Q: What does WC give for the (100) surface of monoclinic GaAlO3 (C2/m) (11.8 Å film)?
A: The calculated minimum direct band gap is 3.282 eV.
In the lab, GaAlO3 (alloy, R-3c) shows a band gap of 6.45 eV (film, XPS energy-loss onset).

Task: estimate the DFT-HSE06 result for a (11-20) slab of rhombohedral NaYbS2 (R-3m, No. 166) (7.7 Å film) (remark: 4f levels left out).
Answer: calculated minimum direct band gap 3.589 eV

Q: What does HSE06@PBE give for a two-dimensional (2D) nanosheet of trigonal ordered GaTe0.5Se0.5 (P3m1, No. 156) (2 layers)?
A: The calculated minimum direct band gap is 1.625 eV.
In experiments on GaTe0.5Se0.5 (alloy, monoclinic, C2/m), the band gap is 1.8 eV (nanostructure, photoluminescence).

Q: What does LDA (VWN) give for a two-dimensional (2D) nanosheet of rhombohedral Bi2S3 (R-3m, No. 166) (1 layer)?
A: The calculated minimum direct band gap is 1.412 eV.
Experimentally, Bi2S3 (Pnma) has a smallest direct gap of 1.7 eV (electrodeposited film).

Task: estimate the DFT-PBE result for the (11-20) surface of RbAsF6 (R-3) (11.7 Å film).
Answer: calculated minimum direct band gap 4.938 eV

Task: estimate the DFT-PBEsol result for rhombohedral NaNbO3 (R3c, No. 161).
Answer: calculated minimum direct band gap 2.664 eV
Experimentally, NaNbO3 (Pbcm) has a smallest direct gap of 4.45 eV (295 K, spectroscopic ellipsometry).

Task: estimate the HSE06@PBE result for a (010) slab of monoclinic TaNbO5 (P2_1/m, No. 11) (5.7 Å film).
Answer: calculated minimum direct band gap 4.586 eV

Q: What does DFT-PBE give for a (11-20) slab of rhombohedral RbLaO2 (R-3m, No. 166) (3.8 Å film)?
A: The calculated minimum direct band gap is 2.130 eV.

Q: What does HSE06@PBE give for orthorhombic ordered In0.5Al0.5N (Pna2_1, No. 33)?
A: The calculated minimum direct band gap is 2.729 eV.
Measurements on In0.5Al0.5N (alloy, wurtzite, P63mc) find an optical gap of 2.56 eV (film, sputtered on sapphire, degenerate n-type 10^20-10^21 cm-3, Burstein-Moss shifted).

Q: What does HSE06@PBE give for a (100) slab of orthorhombic ordered In0.2Ga0.8P (Imm2, No. 44) (7.9 Å film)?
A: The calculated minimum direct band gap is 1.973 eV.

Q: What does DFT-HSE06 give for rhombohedral CdHgSSe (R3m, No. 160)?
A: The calculated minimum direct band gap is 0.733 eV.

Q: What does SCAN give for a two-dimensional (2D) nanosheet of trigonal BiI3 (P-31m, No. 162) (2 layers)?
A: The calculated minimum direct band gap is 2.571 eV.
Measurements on bulk BiI3 (R-3) find a smallest direct gap of 1.96 eV (single crystal, spectroscopic ellipsometry).

Q: What does DFT-PBE give for a (11-20) slab of rhombohedral SnGeSeTe (R3m, No. 160) (6.3 Å film)?
A: The calculated minimum direct band gap is 0.550 eV.

Q: What does DFT-r2SCAN give for the (11-20) surface of MgZn3O4 (R3m) (4.8 Å film)?
A: The calculated minimum direct band gap is 2.192 eV.
In the lab, MgZn3O4 (alloy, P63mc) shows a band gap of 3.83 eV (film, optical absorption).

Q: What does DFT-PBEsol give for WZ GaAs?
A: The calculated minimum direct band gap is 0.385 eV.
In the lab, GaAs (F-43m) shows a band gap of 1.42 eV (300 K, bulk).

Q: What does HSE06@PBE give for the (001) surface of MgHf2O5 (Cmcm) (5.2 Å film)?
A: The calculated minimum direct band gap is 5.229 eV.

Q: What does HSE06@PBE give for a (001) slab of trirutile MgTa2O6 (18.4 Å film)?
A: The calculated minimum direct band gap is 4.713 eV.
As measured, MgTa2O6 (P42/mnm) has an optical gap of 4.28 eV (at an unstated temperature, from the absorption edge in transmission, on a single crystal).

Q: What does HSE06@PBE give for a (10-10) thin film of ZnTe (about 7 Å thick)?
A: The calculated minimum direct band gap is 2.613 eV.

Q: What does HSE06@PBE give for the (0001) surface of α-Ga2O3 (R-3c) (9.0 Å film)?
A: The calculated minimum direct band gap is 4.673 eV.
In the lab, bulk Ga2O3 (α (corundum), R-3c) shows a smallest direct gap of 5.3 eV.

Q: What does DFT-PBE give for the (100) surface of BaSrHf2O6 (I-42m) (11.6 Å film)?
A: The calculated minimum direct band gap is 3.764 eV.

Task: estimate the DFT-PBE result for a (001) slab of monoclinic MgGeO3 (C2/m, No. 12) (5.7 Å film).
Answer: calculated minimum direct band gap 1.691 eV
In experiments on bulk MgGeO3 (Pbca), the optical gap is 5.68 eV (polycrystal, 295 K, diffuse reflectance).

Q: What does r²SCAN+D3(BJ)-ATM give for a (010) slab of orthorhombic ordered Mg0.6Cd0.4O (Immm, No. 71) (8.9 Å film)?
A: The calculated minimum direct band gap is 2.263 eV.

Task: estimate the PBE+D3(BJ) result for rhombohedral AsSbI6 (R3, No. 146).
Answer: calculated minimum direct band gap 1.894 eV

Q: What does DFT-PBEsol give for monoclinic Sc2AlN3 (C2/m, No. 12)?
A: The calculated minimum direct band gap is 1.200 eV.